Computed values

When LiCu3ZrTe4 (P-43m) is calculated with GGA-PBEsol, the ΔHf is -0.45 eV per atom. When Sr3ZnS4 (P4/mmm) is calculated with r²SCAN, the volume is 25.3 Å^3/atom. We ran MACE-MPA-0 (machine-learned potential) on In3BP4 (Amm2) and found that its θD from the mean sound velocity is 289.4 K. When BeCd6Se5Te2 (R3m) is calculated with HSE, the ΔHf is -0.67 eV per atom. When FeGa3 (P42/mnm) (+4.5% shear strain between [100] and [001]) is calculated with GLLB-SC, the calculated minimum direct band gap is 1.108 eV. When unstrained Ca2SnO4 (Pbam) is measured, the volume is 13.02 Å³/atom (diffraction). We ran PET-MAD-S 1.6 (machine-learned potential) on Ca2SnO4 (Pbam) (-1.5% biaxial strain parallel to (001)) and found that its volume is 12.8 Å^3/atom. When MnPdNiGa (I-4m2) is calculated with SCAN, the near-Fermi-level density of states (DOS, window half-width ≈ 0.2 eV) is 0.346 states/eV per atom, the mean Fermi velocity ⟨vF⟩ is 6.136 10⁵ m/s, the spin polarisation near the Fermi level is 2.68 % and the largest local magnetic moment (spin contribution) is 3.800 μB. We ran r²SCAN on Cu4Ag2Al9 (C2/m) (ε = +1.5% along [010], all other strain components zero) and found that its near-Fermi-level density of states (DOS, window half-width ≈ 0.4 eV) is 0.302 states/eV per atom, its E_strained − E_unstrained is 1.843 meV per atom and its applied uniaxial stress (σ > 0 for tension) is 2.772 GPa. When SrHfS3 (Cmcm) is calculated with MACE-MPA-0 (machine-learned potential), the volume is 23.7 Å^3/atom. We ran HSE on AgZnTe2 (I-42d) (under uniaxial strain of +1.5% in the [110] direction) and found that its near-Fermi-level density of states (DOS, window half-width ≈ 0.2 eV) is 0.567 states/eV per atom. We ran MACE-MPA-0 (machine-learned potential) on Ti6Al2O (P-3m1) (at 9 GPa) and found that its volume is 14.3 Å^3/atom. When Ruddlesden-Popper Sr2SnO4 (I4/mmm) is calculated with HSE, the volume is 14.8 Å^3/atom.